First-principles data

| Formula | Space group | System | lab value | Theory | Average volume per atom [A^3/atom] |
|---|---|---|---|---|---|
| LiCdI₃ | P3m1, trigonal | - | - | vdW-DF3-opt2 | 34.0 |
| CaIBr | Pnma | - | - | r2SCAN+rVV10 | 35.9 |
| KNiP₃O₉ | R3, rhombohedral | - | volume 14.58 Å³/atom (diffraction) | r²SCAN | 14.6 |
| LiGdW2B6 | Pm | - | - | r²SCAN | 11.0 |
| Cs₂AuSn | P4̄m2, tetragonal | - | - | r²SCAN | 45.2 |
| Heusler Fe₂TiSn | Fm3̄m, cubic | - | volume 14.01 Å³/atom (diffraction) | r²SCAN | 14.4 |
| UHf2N2 | R-3m | no spin | - | r²SCAN | 14.9 |
| CdFeMo₂O₈ | I4̄, tetragonal | - | - | r2SCAN+U | 11.8 |
| Ti₄TcB₂As | I4/mcm, tetragonal | - | - | r²SCAN | 12.9 |
| ZrMnFePd₅ | I4mm, tetragonal | - | - | r²SCAN | 15.2 |
| K₂NiO₃ | Cmcm, orthorhombic | - | - | r2SCAN+U | 17.6 |
| LuAc₂ScO₆ | P2₁/c, monoclinic | - | - | HSE | 14.6 |